In the lab, unstrained ZnV2O4 (Fd-3m) shows a volume of 10.62 Å³/atom (diffraction). Within SevenNet-l3i5 (machine-learned potential), zinc vanadium oxide (ZnV2O4) (No. 141) (biaxially strained by +2% in the (001) plane) is found to have a volume of 11 Å³ per atom.